Computed values

compound; space group; system; theory; remark; computed smallest valence-to-conduction band gap at the same k-point [eV]; experiment
zinc tungstate (ZnWO4); -; atomically thin sheet; HSE; -; 5.264; -
SnSi2O6; C222, orthorhombic; with the lattice vectors of GeSi2O6; r²SCAN; -; 3.966; -
PbAsO3; Fm-3m; -; GGA-PBE; -; 1.169; -
FeSi-type ruthenium monosilicide; -; -; GW (G0W0 from PBE); doubtful: the step to a band edge, which was taken from another method's bands, may not hold here; 0.560; band gap = 0.31 eV (activated resistivity)
h-scandium nitride; -; under uniaxial strain of -2% in the [0001] direction; PBEsol0; -; 2.899; unstrained ScN (rock-salt, Fm-3m): smallest direct gap = 2.1 eV
WSeTe; -; atomically thin sheet, -2.4% in-plane biaxial strain; r2SCAN+rVV10; -; 1.494; -
osmium diselenide (OsSe2); Pnnm, orthorhombic; -; GGA-PBE; -; 0.716; -
CaMgGe; F-43m, cubic; ε_biax = -2% in the (111) plane; GW (G0W0 from PBE); -; 1.581; -
rock-salt PbTe; Fm-3m; -; GW (G0W0 from PBEsol); -; 0.972; smallest direct gap = 0.32 eV (rocksalt, 300 K, direct)
Ga2AlP3; P3m1, trigonal; ε_biax = +1% in the (0001) plane; GW (G0W0 from LDA); -; 2.440; -
ferroelectric sodium nitrite; -; -; HSE06@PBE; -; 4.577; optical gap = 3.14 eV (293.15 K, optical absorption edge)
tantalum pentoxide (Ta2O5); Cmmm, orthorhombic; under uniaxial strain of +2% in the [010] direction, other dimensions fixed; r²SCAN; -; 3.268; unstrained Ta2O5 (Amm2): band gap = 4.0 eV (powder, diffuse reflectance)